Computed values

The (111) surface of L12-ordered Fe$_{3}$Pt (4.2 Å slab) was studied in GGA-PBEsol, where its E$_{vac}$ − E$_{F}$ equals 4.90 eV.
Within GGA-PBEsol, the (110) surface of Mo in Im-3m (6.7 Å film) is found to have an E$_{vac}$ − E$_{F}$ of 4.78 eV. Experiment gives it a work function of 4.95 eV ((110) face).
The (001) surface of FeS in Pnma, #62 (8.4 Å slab) was studied in GGA-PBE (remark: doubtful), where its E$_{vac}$ − E$_{F}$ equals 5.17 eV.
Within WC, a 2D sheet of WTiSe$_{4}$ is found to have an E$_{vac}$ − E$_{F}$ of 5.50 eV.
Within RPBE, the (100) surface of TiNiSi$_{2}$ in Pmn2$_{1}$, #31 (9.5 Å slab) is found to have an E$_{vac}$ − E$_{F}$ of 4.17 eV.
Within GGA-PBEsol, the (0001) surface of hcp Zn in P63/mmc (20.9 Å film) is found to have an E$_{vac}$ − E$_{F}$ of 4.28 eV. As measured, the (0001) surface of Zn (P63/mmc) has a work function of 4.26 eV ((0001) face, photoelectric).
Within GGA-PBEsol, the (111) surface of Ru$_{2}$P in Fm$\bar{3}$m, #225 (12.7 Å slab) is found to have an E$_{vac}$ − E$_{F}$ of 4.77 eV.
The (100) surface of ZrMoIr$_{2}$Si$_{2}$ in Pmn2$_{1}$, #31 (3.8 Å slab) was studied in GGA-PBEsol, where its E$_{vac}$ − E$_{F}$ equals 4.55 eV.
Within GGA-PBE, the (110) surface of Fe3Co2Ni in P4/mmm (4.1 Å film) is found to have an E$_{vac}$ − E$_{F}$ of 4.75 eV.
The (100) surface of monoclinic CoGe in C2/m, #12 (5.7 Å slab) was studied in GGA-PBEsol, where its E$_{vac}$ − E$_{F}$ equals 4.53 eV.
The (100) surface of TaAsP in C2/m, #12 (15.9 Å slab) was studied in GGA-PBE, where its E$_{vac}$ − E$_{F}$ equals 4.82 eV.
The (101) surface of SrRh$_{2}$Ge$_{2}$ in I4/mmm, #139 (7.9 Å slab) was studied in r²SCAN, where its E$_{vac}$ − E$_{F}$ equals 4.35 eV.